Simulation summary

Ru-Co compound RuCo in P3m1 / MACE-MPA-0 (machine-learned potential) / energy of formation 0.1 eV per atom
Ti-Mn-Sn compound Ti3Mn3Sn2 in P-6m2 / GGA-PBEsol / net moment 0.5 μB per atom
WMoO6 in Amm2 / r2SCAN+rVV10 / calculated band gap 0.4 eV
Sr2ZrHfO6 in Fm-3m / GGA-PBEsol / density 6.432 g/cm³ / mean distance to the nearest neighbour 2.226 Å / lattice constant a 8.236 Å / mean distance from the Hf site to its 6 nearest neighbours 2.053 Å
Pt2Mo2Se5Te3 in P3m1 / optB88-vdW / density of states within about 0.4 eV of the Fermi level 0.428 states/eV per atom
Cd2SSe in Pmmn, under 1.5 GPa pressure / optB88-vdW (remark: doubtful) / density of states within about 0.2 eV of the Fermi level 0.092 states/eV per atom
Li4CuAsF3 in P6/mmm, at 4.5 GPa / WC / density of states within about 0.2 eV of the Fermi level 0.415 states/eV per atom
In2Al3NP4 in R3m / PET-MAD-S 1.6 (machine-learned potential) / elastic constant C11 74.27 GPa / elastic constant C12 112.9 GPa / elastic constant C13 47.82 GPa / elastic constant C33 184.7 GPa / elastic constant C44 30.75 GPa
MoSeTe in P-6m2, +1% biaxial strain in the (0001) plane / GGA-PBE / calculated band gap 0.0 eV
silver gold oxide AgAuO in P4/mmm / r²SCAN / calculated band gap 0.0 eV
SnCSi2O8 in C2, under 6 GPa pressure / SevenNet-l3i5 (machine-learned potential) / volume 11 Å³ per atom
gold tin selenide Au2SnSe3 in Imm2 / PET-MAD-S 1.6 (machine-learned potential) / volume 27 Å³ per atom
Al6N3PAs2 in Cm / PET-OMAD-S (machine-learned potential) (remark: without LO-TO splitting) / top optical phonon 660 cm⁻¹
silver indium sulfide AgInS2 in R-3m, in the AgBiS2 lattice / PBE+D3(BJ) (remark: doubtful) / density of states within about 0.2 eV of the Fermi level 0.129 states/eV per atom
Li2Sr6SbAsO12 in R-3, -0.8% biaxial strain in the (11-20) plane / r2SCAN+SOC (remark: doubtful) / hole mass (harmonic mean over directions) 2.069 m_e
Ni-W compound NiW2 in Fm-3m / GGA-PBE / energy of formation 0.8 eV per atom
Pb3HfTi2O9 in P-3m1, -3% biaxial strain in the (10-10) plane, other dimensions held / GGA-PBE / mean distance to the nearest neighbour 2.098 Å / shortest distance from Hf to its first shell of neighbours 2.048 Å / longest distance from Hf to its first shell of neighbours 2.058 Å
RuIrGeSi in P21 / GGA-PBEsol / volume 14 Å³ per atom
Si-II / GGA-PBE / density of states within about 0.2 eV of the Fermi level 0.349 states/eV per atom / mean Fermi velocity 12.62 10⁵ m/s
NbSi7C4Ge4 in P3m1 / GGA-PBE / density of states within about 0.4 eV of the Fermi level 0.292 states/eV per atom
NaLaHfSnO6 in I-4, uniaxial strain ∥ [110]: +1.6% / r²SCAN / lattice constant c 8.151 Å / density 7.010 g/cm³ / mean distance to the nearest neighbour 2.149 Å / shortest distance from La to its first shell of neighbours 2.469 Å / longest distance from La to its first shell of neighbours 2.472 Å / mean transverse strain -0.335 %
rock-salt PbSe, under 4 GPa pressure / r2SCAN+rVV10 / calculated band gap 0.3 eV [expt.: PbSe (Fm-3m) at ambient pressure: band gap 0.27 eV (approximate)]
hafnium tantalum niobium carbide HfTaNb2C4 in C2/m, ε_biax = -3% in the (001) plane / MACE-MPA-0 (machine-learned potential) / volume 11 Å³ per atom
TiNbAlC in P-3m1, +2.4% uniaxial strain along [1-100] / rSCAN (remark: doubtful: the k-mesh, or the interpolation on it, may be too coarse) / density of states within about 0.2 eV of the Fermi level 0.284 states/eV per atom
GeHfO3 in Pm-3m / HSEsol / calculated band gap 2.4 eV
delafossite ScCuO2 in R-3m, -1.2% uniaxial strain along [0001] / GGA-PBEsol / lattice constant a 3.222 Å / lattice constant c 16.78 Å / density 4.640 g/cm³ / mean distance to the nearest neighbour 1.880 Å / shortest distance from Sc to its first shell of neighbours 2.108 Å / longest distance from Sc to its first shell of neighbours 2.108 Å [expt.: unstrained ScCuO2 (3-layer polytype, R-3m): a = 3.22, c = 17.1 Å (powder)]
aluminum lutetium oxide AlLuO3 in P3m1 / SevenNet-0 (machine-learned potential) / volume 12 Å³ per atom
Ga2AlAs3 in Imm2, -0.75% biaxial strain in the (001) plane / r²SCAN / lattice constant a 3.984 Å / lattice constant b 11.94 Å / lattice constant c 5.703 Å / density 4.788 g/cm³ / mean distance to the nearest neighbour 2.447 Å / shortest distance from Al to its first shell of neighbours 2.447 Å
Fe-Ir-Pt-Ni compound Fe3IrPt3Ni5 in Pmmm / revPBE / net moment 1.1 μB per atom
B3 AlP, uniaxial ε_[110] = -4.5%, ε⊥ = 0 / GGA-PBEsol / calculated smallest direct gap 3.078 eV [expt.: unstrained AlP (F-43m): smallest direct gap 3.62 eV]
HfZrO4 in P-4m2, +2% uniaxial strain along [110] / GGA-PBEsol / energy relative to the unstrained cell 5.772 meV/atom / uniaxial stress, positive in tension 8.716 GPa
Ru-Ni-Cu-Al compound RuNiCu4Al6 in P2/m / SevenNet-0 (machine-learned potential) / energy of formation -0.3 eV per atom